First-principles data

At the LDA level, B2 ScCu [Pm3̄m, no. 221] shows a DOS within ~0.2 eV of EF of 0.659 states/eV per atom, an average vF of 4.946 10⁵ m/s, an arithmetic mean of the Voigt and Reuss shear moduli of 44.33 GPa, an isotropic Young's modulus in the Voigt–Reuss–Hill (VRH) scheme of 116.8 GPa, a C11 of 150.6 GPa and a C12 of 84.40 GPa.
At the LDA level, Ag₂Li₃F₅ [I4/mmm, no. 139] (at 4.5 GPa) (remark: doubtful) shows a DOS within ~0.2 eV of EF of 0.221 states/eV per atom.
According to LDA, L12 Ag₃Au [Pm3̄m, no. 221] has a DOS within ~0.2 eV of EF of 0.296 states/eV per atom.
According to PBE, FePtSe₂ [P3̄m1, no. 164] has a DOS within ~0.2 eV of EF of 1.026 states/eV per atom, an average vF of 3.006 10⁵ m/s, an electron spin polarization in an energy window around EF of -53.46 % and a maximum local spin moment of 2.814 μ_B.
According to WC, NaTi₂CAs [P4mm, no. 99] (remark: doubtful) has a DOS within ~0.2 eV of EF of 0.423 states/eV per atom.
According to LDA, anti-NiAs-type niobium nitride has a DOS within ~0.2 eV of EF of 0.203 states/eV per atom.
At the TPSS level, Hf3Ti3C4 [P3m1] (at 4 GPa) shows a DOS within ~0.2 eV of EF of 0.402 states/eV per atom.
At the PBE level, ordered Rb₀.₅Li₀.₅Au [P4/mmm, no. 123] shows a DOS within ~0.2 eV of EF of 0.205 states/eV per atom.
According to LAK, Hf₂ZrC₃ [P3̄m1, no. 164] has a DOS within ~0.2 eV of EF of 0.112 states/eV per atom.
At the LAK level, NiCu₄ [C2/m, no. 12] (-3% biaxial strain in the (001) plane) shows a DOS within ~0.2 eV of EF of 0.430 states/eV per atom.
At the WC level, Na₂Mg₅Sn₃ [I4/mmm, no. 139] (+2.25% biaxial strain in the (001) plane) shows a DOS within ~0.2 eV of EF of 0.307 states/eV per atom.
At the AM05 level, MgSiPAs [R3m, no. 160] shows a DOS within ~0.2 eV of EF of 0.374 states/eV per atom and an average vF of 3.404 10⁵ m/s.
At the r²SCAN level, AgCuAu [I4mm, no. 107] (at 16 GPa) shows a DOS within ~0.2 eV of EF of 0.252 states/eV per atom and an average vF of 11.14 10⁵ m/s.
At the WC level, HfTaC₂ [P4/mmm, no. 123] shows a DOS within ~0.2 eV of EF of 0.273 states/eV per atom and an average vF of 7.918 10⁵ m/s.
According to rVV10, HfTa₃CN₃ [Amm2, no. 38] has a DOS within ~0.2 eV of EF of 0.293 states/eV per atom.
According to LDA, rock-salt zinc selenide has a DOS within ~0.2 eV of EF of 0.353 states/eV per atom, an average vF of 5.264 10⁵ m/s, an arithmetic mean of the Voigt and Reuss shear moduli of 48.48 GPa, an isotropic Young's modulus in the Voigt–Reuss–Hill (VRH) scheme of 123.9 GPa, a C11 of 175.2 GPa and a C12 of 51.53 GPa. In the lab, ZnSe (F-43m) shows a shear modulus of 29.1 GPa. In the lab, ZnSe (cubic, F-43m) shows a Young's modulus of 67.2 GPa.
According to PBE, FeB-type YPt has a DOS within ~0.2 eV of EF of 0.575 states/eV per atom.
At the PBE level, CdSnTe₃ [R3m, no. 160] (+3% uniaxial strain along [1-100]) shows a DOS within ~0.2 eV of EF of 0.577 states/eV per atom, a strain energy of 2.922 meV/atom and a uniaxial stress (+ tensile, − compressive) of 1.114 GPa.
According to RPBE, a two-dimensional (2D) nanosheet of NbWS₄ (+1.2% biaxial strain in its plane) has a DOS within ~0.2 eV of EF of 0.433 states/eV per atom.
At the PBE+D2 level, MnZn₃ [Pm3̄m, no. 221] (remark: not the ground state) shows a DOS within ~0.2 eV of EF of 0.542 states/eV per atom, an average vF of 4.969 10⁵ m/s, an electron spin polarization in an energy window around EF of -18.32 % and a maximum local spin moment of 2.684 μ_B. In experiments on MnZn3 (α), the ordered moment is 2.5 μB (for Mn, neutron diffraction).
At the PBEsol level, NaTiO₃ [P4mm, no. 99] shows a DOS within ~0.2 eV of EF of 0.580 states/eV per atom.
According to r²SCAN+rVV10, Sr₂TiNbO₆ [I4/m, no. 87] (+3% biaxial strain in the (001) plane) has a DOS within ~0.2 eV of EF of 0.223 states/eV per atom.
At the PBEsol level, rock-salt scandium monosulfide shows a DOS within ~0.2 eV of EF of 0.538 states/eV per atom and an average vF of 7.204 10⁵ m/s.
At the optB88-vdW level, hexagonal close-packed rhenium (at 5 GPa) shows a DOS within ~0.2 eV of EF of 0.868 states/eV per atom and an average vF of 5.606 10⁵ m/s.
At the PBE level, TiP [P63/mmc] shows a DOS within ~0.2 eV of EF of 0.718 states/eV per atom and an average vF of 3.454 10⁵ m/s.
At the PBE level, VZnAs [C2, no. 5] shows a DOS within ~0.2 eV of EF of 0.787 states/eV per atom.
At the PBE level, LuAuGe [P6₃mc, no. 186] (+0.75% uniaxial strain along [11-20]) (remark: doubtful) shows a DOS within ~0.2 eV of EF of 0.150 states/eV per atom.
According to PBEsol, ordered NiGe₀.₅Si₀.₅ [Pmc2₁, no. 26] (+1% biaxial strain in the (010) plane) has a DOS within ~0.2 eV of EF of 0.270 states/eV per atom, a strain energy of 2.290 meV/atom and a mean in-plane stress σ∥ (positive = tensile) of 2.869 GPa.
According to rVV10, HfSi₃C₂Ge₂ [P3m1, no. 156] has a DOS within ~0.2 eV of EF of 0.324 states/eV per atom.
According to MS2, NbWS₂Se₂ [P3m1, no. 156] has a DOS within ~0.2 eV of EF of 0.450 states/eV per atom.
According to PBE, molybdenum mononitride (MoN) [P6₃/mmc, no. 194] has a DOS within ~0.2 eV of EF of 0.376 states/eV per atom.
At the optB88-vdW level, PtNiGeSi [Pm, no. 6] (at 10 GPa) shows a DOS within ~0.2 eV of EF of 0.346 states/eV per atom.